Simulation summary

With r²SCAN, we obtain for the (11-20) surface of AlGa2As3 (No. 156) (slab thickness = 8.0 Å) a calculated bandgap energy of 1.37 eV.
With GGA-PBEsol, we obtain for a (010)-oriented film of BeNi3Al2 (roughly 12 Å in thickness, a {110} face of the cubic parent, outermost aluminum substituted with gallium) a calculated bandgap energy of 0.00 eV.
With r2SCAN+D4, we obtain for an isolated sheet of Sb2SeTe2 (No. 160) (thickness 1 layer) a calculated bandgap energy of 0.95 eV. When bulk Sb2SeTe2 (alloy, R-3m) is measured, the band gap is 0.42 eV (98 K, FTIR).
Calculations on HfZr2N3 (P-3m1) with vdW-DF-C09 yield a calculated bandgap energy of 0.00 eV.